{"compound": "LuAg2 intermetallic", "space_group": "I4/mmm, No. 139", "method": "vdW-DF-cx", "volume [Å³/atom]": 19.6}
{"compound": "ZnBr2 (zinc bromide)", "space_group": "I4_1/acd, No. 142", "measured": "volume = 29.42 Å³/atom (diffraction)", "method": "r2SCANh", "volume [Å³/atom]": 31.3}
{"compound": "chalcopyrite CuInTe2", "measured": "volume = 29.33 Å³/atom (diffraction)", "method": "PBE0", "volume [Å³/atom]": 30.5}
{"compound": "rhombohedral S", "space_group": "R-3", "measured": "volume = 24.10 Å³/atom (diffraction)", "method": "r2SCAN+D3", "volume [Å³/atom]": 23.3}
{"compound": "wurtzite CdSe", "space_group": "P63mc", "measured": "zone-centre TO phonon = 165 cm⁻¹", "method": "DFT-LDA", "remark": "the highest polar mode's", "TO phonon at Γ [cm⁻¹]": 177}
{"compound": "CdSnP2 chalcopyrite", "method": "r2SCAN+rVV10", "cohesive energy [eV per atom]": 3.14}
{"compound": "PtSe2 (platinum selenide)", "space_group": "P-3m1, No. 164", "measured": "a = 3.73, c = 5.07 Å (CdI2 type, X-ray diffraction)", "method": "OFR2", "lattice constant a [Å]": 3.734, "lattice constant c [Å]": 5.209}
{"compound": "tetragonal WSi2", "space_group": "I4/mmm", "measured": "bulk modulus = 222 GPa", "method": "vdW-DF2", "bulk modulus [GPa]": 176}
{"compound": "T′-Nd2CuO4", "space_group": "I4/mmm, No. 139", "method": "HSEsol", "electronic permittivity": 4.83}
{"compound": "orthorhombic perovskite NaMgF3", "method": "r2SCAN meta-GGA", "computed band gap [eV]": 8.10}
{"compound": "NbFeSb", "space_group": "F-43m", "measured": "a = 5.95 Å (half-Heusler, ceramic)", "method": "revPBE", "lattice constant a [Å]": 5.984}
{"compound": "scheelite LiGdF4", "method": "optB88-vdW", "elastic constant C33 [GPa]": 154, "elastic constant C44 [GPa]": 36.5, "elastic constant C66 [GPa]": 24.4}
{"compound": "cyanospinel K2Cd(CN)4", "method": "DFT-LDA", "elastic constant C33 [GPa]": 26.7, "elastic constant C44 [GPa]": 2.0, "elastic constant C66 [GPa]": 2.0}
{"compound": "spinel CdCr2Se4", "space_group": "Fd-3m", "method": "vdW-DF-cx", "elastic constant C33 [GPa]": 93.0, "elastic constant C44 [GPa]": 32.4, "elastic constant C66 [GPa]": 32.4}
{"compound": "cubic CoSe2", "measured": "Debye temperature = 345 K (calorimetric, low-temperature specific heat)", "method": "revPBE+D3", "longitudinal speed of sound [km/s]": 5.35, "transverse speed of sound [km/s]": 3.21, "Debye temperature [K]": 420}
{"compound": "Laves phase RbBi2", "method": "r2SCAN+D3", "volume [Å³/atom]": 36.3}